DFT results

LDA run on alpha-germanium selenide [Pnma, no. 62], two-dimensional crystal, 2-layer slab finished: ionisation energy = 4.86 eV; vs lab value: GeSe (orthorhombic (GeS-type, Pnma)): ionisation energy = 5.47 eV (photoemission)
r²SCAN+SOC run on VMoN2 [P-6m2, no. 187], Sb_Mo defect, substituted fraction x = 1/8 (remark: doubtful: it includes the strain energy of another functional's geometry) finished: energy of substitution = 5.79 eV
r²SCAN run on Pb4SSeTe2 [Pmm2], neutral S-on-Se antisite, 32-atom cell, from the pure elements finished: E_form = 0.10 eV
PBEsol run on palladium (Pd), (001) face, 9.8 Å thick finished: surface energy = 1.92 J/m2; vs lab value: Pd (fcc, Fm-3m): mean surface energy = 2.1 J/m²
revPBE run on ordered Hf0.2Zr0.4Ti0.4N [C2/m, no. 12] (remark: doubtful: it includes the strain energy of another functional's geometry) finished: E_form = -1.73 eV atom⁻¹
PBE run on K2NiF4-type Rb2MgF4 [I4/mmm], Au substituting for Mg, 1 in 5 finished: calculated widest band gap in the vicinity of the Fermi level = 3.057 eV, calculated electronic gap between occupied and empty levels = 0.597 eV
PBEsol run on InAlGa4N6 [Cm, no. 8] finished: electron effective mass = 0.16 m₀
rev-vdW-DF2 run on WMo [Cmmm], (010) surface, 4.4 Å film finished: electronic DOS in a window of about ±0.2 eV centered on the Fermi energy = 1.072 states/eV per atom
PBE run on platinum dialuminide (PtAl2) [I4/mcm, no. 140] finished: electronic DOS in a window of about ±0.2 eV centered on the Fermi energy = 0.382 states/eV per atom
r²SCAN run on aluminum niobate (AlNbO4) [P2_1, no. 4] finished: atomic volume = 9.8 Å^3/atom
PET-OMat-S (machine-learned potential) run on LuAuGe (11-20) [P6_3mc, no. 186], 4.3 Å thick finished: surface energy = 1.09 J/m2
PBE run on MoSiC2 [R3m, no. 160] (remark: doubtful: the average over energy may be far from the value at the Fermi level itself, and can even change the other way) finished: electronic DOS in a window of about ±0.4 eV centered on the Fermi energy = 0.488 states/eV per atom
PBE run on ordered In0.5GaAl0.5O3 [R3, no. 146], Li_i[0] defect, supercell of 40 atoms finished: maximum host-atom displacement = 0.303 Å
PBE+D3(BJ) run on ordered AlSb0.5As0.5 [P4mm, no. 99] finished: calculated band gap = 0.00 eV
PET-OMat-S (machine-learned potential) run on ordered Ga0.8Al0.2As0.8Sb0.2 [Imm2, no. 44] (remark: without LO-TO splitting) finished: highest-frequency Γ mode without LO–TO splitting = 358 cm-1
r²SCAN run on ordered Al2Zr0.5Ti0.5O5 [Amm2, no. 38] finished: direction-averaged hole mass m_h (harmonic mean) = 1.123 m₀, arithmetic mean of the Voigt and Reuss shear moduli = 88.59 GPa, Young's modulus E in the Hill approximation = 229.5 GPa, ν (Hill average) = 0.295, speed of sound (longitudinal, polycrystalline) = 8.765 km/s, transverse acoustic velocity v_T in polycrystalline form = 4.724 km/s
MACE-MPA-0+D3(BJ) (machine-learned potential) run on ordered BiSbSe1.5Te1.5 [Pm, no. 6], two-dimensional crystal, 1 ML finished: cleavage energy E_cl = 0.44 J/m2
AM05 run on ZrGe [P63/mmc] (remark: doubtful: it includes the strain energy of another functional's geometry) finished: E_form = -0.59 eV atom⁻¹
r²SCAN run on WMoN (110) [Imma, no. 74], 7.5 Å thick finished: E_vac − E_F = 4.30 eV
optB86b-vdW run on gallium nitride (GaN), (10-10) face, 5.5 Å thick finished: conduction band minimum below the vacuum level = 4.06 eV; vs lab value: electron affinity = 4.06 eV ((10-10) face, scanning tunnelling spectroscopy in vacuum)
r²SCAN run on GeSi4C (11-20) [P3m1, no. 156], 5.5 Å thick (remark: doubtful: it includes the strain energy of another functional's geometry) finished: surface energy = 1.19 J/m2
MACE-MPA-0 (machine-learned potential) run on PtNiSi2 [P4mm, no. 99], V_Si[0] defect (next to 2 Ni, 4 Pt and 4 Si), 32-atom supercell, referenced to the pure elements finished: E_form = 0.91 eV
SCAN run on SnBiSbTe4 [R3m, no. 160] (remark: doubtful: the gap is so narrow that the bands may be inverted) finished: direction-averaged hole mass m_h (harmonic mean) = 0.053 m₀
PBE+D3(BJ) run on zinc blende aluminum phosphide (110), 13.5 Å thick finished: ionisation energy = 5.68 eV
PBE run on orthorhombic magnesium silicon nitride [Pna2_1, no. 33], V_Mg[0] defect, 32-atom supercell, referenced to the pure elements finished: E_form = 5.99 eV
PBE run on Si2CGe (11-20) [R3m, no. 160], 8.4 Å thick finished: E_vac − E_F = 4.37 eV
PBE run on PdNiGeSi [Pmn21], (100) surface, 6.9 Å film finished: E_vac − E_F = 4.55 eV
PBE run on L12 AlCu3 finished: electronic DOS in a window of about ±0.4 eV centered on the Fermi energy = 0.310 states/eV per atom
PBEsol run on beta-MoGe2 [I4/mmm], Ti substituting for Mo, under +1% of biaxial strain in the (001) plane, 1 in 9 finished: energy of substitution = -0.51 eV
HSE06@PBE run on C [Fd-3m], (110) surface, 7.5 Å film, hydrogen-capped finished: calculated smallest valence-to-conduction band gap at the same k-point = 2.946 eV; vs lab value: bulk C (diamond, Fd-3m): smallest direct gap = 7.12 eV (natural diamond, onset of direct absorption, optical absorption)
r²SCAN run on ordered CsMg0.5Cd0.5Br3 (10-10) [P-3m1, no. 164], 13.1 Å thick finished: ionisation energy = 6.11 eV
PBEsol run on Fe5Co3 [Im-3m], Ni substituting for Co, 1 in 12 finished: spin polarization around the Fermi energy = -43.69 %, total spin magnetic moment of the cell = 72.5 Bohr magnetons, highest spin moment of any atom = 2.698 Bohr magnetons